Calculated properties

formula	space group	system	theory	theoretical E_g^dir [eV]	measured
alpha-cristobalite silica(001) surface	P4₁2₁2	7.1 Å thick layer	DFT (r2SCAN)	4.109	bulk SiO2 (P42/mnm): optical gap = 8.75 eV (single crystal, 290 K, optical absorption threshold)
tetradymite-type Sb₂SeTe₂	-	2D form, 2 ML	HSEsol	0.618	bulk Sb2SeTe2 (R-3m): band gap = 0.34 eV (296 K, optical transmission)